Calculated properties

formula; symmetry; case; method; remark; result; experimental value
hexagonal lanthanum sesquioxide; -; -1.5% uniaxial deformation along [1-100]; HSE06@PBE; -; calculated band gap 5.67 eV; unstrained La2O3 (P-3m1): band gap 5.5 eV (optical edge)
YScSi2O7; C2; -; rSCAN; -; volume 12.1 Å³/atom; -
ordered PbS0.5Se0.5; -; freestanding sheet, in-plane ε_xx = ε_yy = +2%; HSE06@PBE; -; ionization energy 4.79 eV; -
In2AlAsBi2; P3m1; at 2 GPa; DFT (PBEsol); -; density of states within about 0.2 eV of the Fermi level 0.074 states/eV per atom; -
LiPd; Pm-3m, No. 221; at the lattice parameters of MgPd; DFT (LDA); -; bulk modulus 27 GPa; -
ordered KCd0.5Zn0.5As; P-6m2, No. 187; -; DFT (PBEsol); -; "shear modulus (Hill average) 19.43 GPa; Young's modulus (Hill average) 48.17 GPa; elastic constant C11 90.44 GPa; elastic constant C12 38.84 GPa; elastic constant C13 8.89 GPa; elastic constant C33 32.40 GPa"; -
CsCl-type thallium monochloride; -; -; DFT (PBEsol); -; mean electron mass 0.21 m_e; electron mass 0.56 m_e (CsCl structure, polaron mass, R point)
ordered Ga0.25Al0.75N; P-43m, No. 215; (001) biaxial strain, ε_∥ = +1.6%, ε_⊥ = 0; PET-OMat-S (machine-learned potential); -; "energy relative to the unstrained cell 7.120 meV/atom; mean in-plane stress, positive in tension 6.303 GPa"; -
ordered In0.5Ga0.5Se0.75Te0.125S0.125; Amm2, No. 38; -1% uniaxial deformation along [010]; DFT (PBE); -; volume 27.0 Å³/atom; -
ScAlN2; C2/m; +0.8% biaxial strain in the (010) plane; DFT (PBEsol); -; "lowest optical phonon at the zone centre (negative if imaginary) 185.8 cm⁻¹; mean electronic relative permittivity 8.127"; -
cobalt diarsenide; Pa-3, No. 205; -; DFT (PBE); -; calculated band gap 0.00 eV; CoAs2 (P21/c): band gap 0.35 eV (thermal gap, approximate)
InSn3; Fm-3m, No. 225; -; PW91; -; calculated band gap 0.00 eV; -
ZrNiSi2; Pmm2, No. 25; -; SCAN; doubtful: it includes the strain energy of another functional's geometry; energy of formation -0.49 eV/atom; -
magnesium metagermanate ilmenite; -; under 2.5 GPa; DFT (PBE); doubtful: the cell isn't fully relaxed; mean electron mass 0.31 m_e; -
KCoGe3O8; C2, No. 5; -; PBE+U; -; net moment 0.00 μB/atom; -
ordered Ba0.5Sr0.5Zr0.5Ti0.5O3; Pmmm, No. 47; -1.6% uniaxial deformation along [010]; DFT (PBE); -; mean electron mass 0.62 m_e; -